Calculated properties

Formula	Symmetry	observed	Functional	Volume [Å³/atom]
Al2Ho5Ir2Zr3	F-43m	-	r²SCAN	23.4
delafossite copper aluminum dioxide	R-3m	volume 10.04 Å³/atom (diffraction)	r²SCAN	9.9
K6MgO24P6Ta2	P-3	-	r²SCAN+rVV10	15.1
AlCu4Zn	Pmmn	-	r²SCAN	12.2
Rb2HgBe15NiHf16Te16	P1	-	r²SCAN+rVV10	23.4
CsHf6N7O2	C2/m	-	r²SCAN+rVV10	16.9
Ba2HfKO7Ta	P4/nmm	-	r²SCAN	15.3
CuPSe	Pbcn	-	r²SCAN	19.3
gadolinium disilicate	C2/m	Gd2Si2O7 (P-1): volume 12.29 Å³/atom (diffraction)	r²SCANh	13.4
C2LuRe	P63/mmc	-	r²SCAN	11.5
Br14H8N2S20ThW6	P-1	-	HSE06+D3	22.1
Al4F15Rh	R32	-	r²SCAN	10.8
CuITe2	P21/c	volume 30.99 Å³/atom (diffraction)	r²SCAN+D4	31.9
Sr2VO3N	P21/c	-	r²SCAN	15.2
Zn27Se26	F-43m	-	r²SCAN	22.7
Ag5MnSb2	Pmm2	-	r²SCAN	19.4